Computed values

When a sheet of NbSe₂ (niobium(IV) selenide) (two layers, turned 180°, Se over Nb) is calculated with rev-vdW-DF2, the computed Eg is 0.00 eV.
When A-type Y2O3 (P-3m1) is calculated with PBE, the computed Eg is 4.15 eV. When Y2O3 (Ia-3) is measured, the optical gap is 5.61 eV (polycrystal, Tauc analysis of the UV absorption edge).
We ran rSCAN on Pb₂GeSn (P3m1, trigonal) and found that its computed Eg is 0.00 eV.
We ran HSE06 on a sheet of WTe₂ (tungsten(IV) telluride) (two layers, parallel, Te over a hollow) and found that its computed Eg is 1.54 eV.
We ran WC on Sn₄S₂SeTe (Pm, monoclinic) and found that its computed Eg is 0.26 eV.
When a sheet of Ti₂Te₂P (two layers, turned 180°, Te over P) is calculated with r²SCAN+D3(BJ), the computed Eg is 0.00 eV.
We ran HSE06@PBE on a sheet of MoTe₂ (molybdenum(IV) telluride) (two layers, turned 180°, Te over a hollow) (remark: doubtful: the step to a band edge, which was taken from another method's bands, may not hold here) and found that its computed Eg is 1.51 eV.
We ran PBE+D3(BJ) on WMoSeSTe2 (P3m1) (1 + 1 superlattice) and found that its computed Eg is 0.44 eV.